r²SCAN0 run on CaCd2O6 (Pbca, No. 61) finished: calculated least direct gap = 4.60 eV, density = 5.33 g/cm³, energy above competing phases = 160 meV/atom
DFT-r2SCAN run on CuLaOS (P4/nmm, No. 129) finished: calculated least direct gap = 1.93 eV; vs experiment: band gap 3.1 eV
DFT-HSE06 run on Ta3O7F (Cmmm) finished: calculated least direct gap = 4.42 eV
DFT-HSE06 run on AgCs (Fm-3m, No. 225) finished: calculated least direct gap = 1.24 eV
r²SCAN0 run on Hg7Ca5O12 (C2/c, No. 15) finished: calculated least direct gap = 3.81 eV, density = 7.29 g/cm³, energy above competing phases = 28 meV/atom
DFT-HSE06 run on SnZnRu4Ta2 (I41/amd, No. 141) finished: calculated least direct gap = 0.26 eV, density = 13.11 g/cm³, energy above competing phases = -132 meV/atom
DFT-HSE06 run on Cu2B2TeSe3 (P21, No. 4) finished: calculated least direct gap = 2.65 eV, calculated band gap with spin-orbit coupling = 2.27 eV, density = 5.85 g/cm³, energy above competing phases = 69 meV/atom
DFT-HSE06 run on BaRb2GeTe4 (P213, No. 198) finished: calculated least direct gap = 1.74 eV